Calculated properties

Within r2SCAN, K<sub>2</sub>Mg<sub>5</sub>B<sub>4</sub>N<sub>8</sub> (space group C2/c) is found to have a volume of 15.5 Å³ per atom.

Within r2SCAN+rVV10, Ta<sub>4</sub>Nb<sub>3</sub>Te<sub>14</sub> (space group Ama2) is found to have a volume of 28.9 Å³ per atom.

Within r2SCAN, La<sub>5</sub>RuGe<sub>3</sub> (space group Pnma) (treated as non-magnetic) is found to have a volume of 27.8 Å³ per atom.

AlV(P<sub>2</sub>O<sub>7</sub>)<sub>2</sub> (space group P-1) was studied in r2SCAN+rVV10, where its volume equals 12.0 Å³ per atom.

Within r2SCAN+rVV10, MoGa31Sn8Sb16Te8 (space group Cm) is found to have a volume of 29.0 Å³ per atom.

Within r2SCAN, Ca3Sn2As2Se2 (space group P-3m1) is found to have a volume of 26.3 Å³ per atom.

pyrite-type OsS2 (space group Pa-3) was studied in r2SCAN, where its volume equals 14.9 Å³ per atom. When it is measured, the volume is 14.79 Å³/atom (diffraction).

Within r2SCAN, Na<sub>5</sub>CuHf<sub>3</sub>Te<sub>3</sub>O<sub>18</sub> (space group P-1) is found to have a volume of 13.4 Å³ per atom.

Within HSE06, Mg4InAsTe4 (space group Cmc21) is found to have a volume of 32.7 Å³ per atom.

Ca<sub>4</sub>Ag<sub>4</sub>Bi<sub>4</sub>Ge<sub>4</sub>(OH)<sub>3</sub>Se<sub>14</sub>Cl (space group P-1) was studied in r2SCAN+rVV10, where its volume equals 21.7 Å³ per atom.

Within r2SCAN, K<sub>8</sub>Zn<sub>8</sub>Mo<sub>12</sub>O<sub>47</sub>(O<sub>2</sub>) (space group P1) is found to have a volume of 15.2 Å³ per atom.

CsGe6Nb24Te24 (space group P2/m) was studied in r2SCAN+rVV10, where its volume equals 27.0 Å³ per atom.

ordered CdSe<sub>0.75</sub>S<sub>0.25</sub> (space group Pmn2<sub>1</sub>) was studied in r2SCAN+rVV10, where its volume equals 27.5 Å³ per atom.

CaNiPt<sub>4</sub> (space group Cmmm) was studied in r2SCAN, where its volume equals 17.1 Å³ per atom.

Cs2CdZnBi2 (space group Ibam) was studied in r2SCAN+rVV10, where its volume equals 36.2 Å³ per atom.

Er<sub>2</sub>ZrNi<sub>2</sub> (space group P-1) was studied in r2SCAN, where its volume equals 20.2 Å³ per atom.

Within r2SCAN, lanthanum orthoborate (LaBO<sub>3</sub>) (space group C2/c) is found to have a volume of 12.6 Å³ per atom. Experiment gives LaBO3 (Pnma) a volume of 12.52 Å³/atom (diffraction).

Within r2SCAN, thorium(IV) carbide (ThC) (space group P6<sub>3</sub>/mmc) is found to have a volume of 19.2 Å³ per atom. As measured, ThC (Fm-3m) has a volume of 24.46 Å³/atom (diffraction).

Within r2SCAN, ordered Mg<sub>0.625</sub>Zn<sub>0.375</sub>O (space group P4/mmm) is found to have a volume of 9.5 Å³ per atom.

Within r2SCAN, ThCo<sub>3</sub>Si<sub>2</sub> (space group P6/mmm) is found to have a volume of 14.1 Å³ per atom.

Within r2SCAN+rVV10, Mg3In4 (space group Cmmm) is found to have a volume of 22.8 Å³ per atom.

Within r2SCANh, Ag<sub>15</sub>ScInP<sub>15</sub>N<sub>32</sub> (space group I-4) is found to have a volume of 11.2 Å³ per atom.

Within r2SCAN, Co<sub>5</sub>Ga<sub>4</sub>Ge (space group R-3m) is found to have a volume of 11.7 Å³ per atom.

Within r2SCAN+rVV10, LiZnSnSbO6 (space group Pnn2) is found to have a volume of 11.2 Å³ per atom.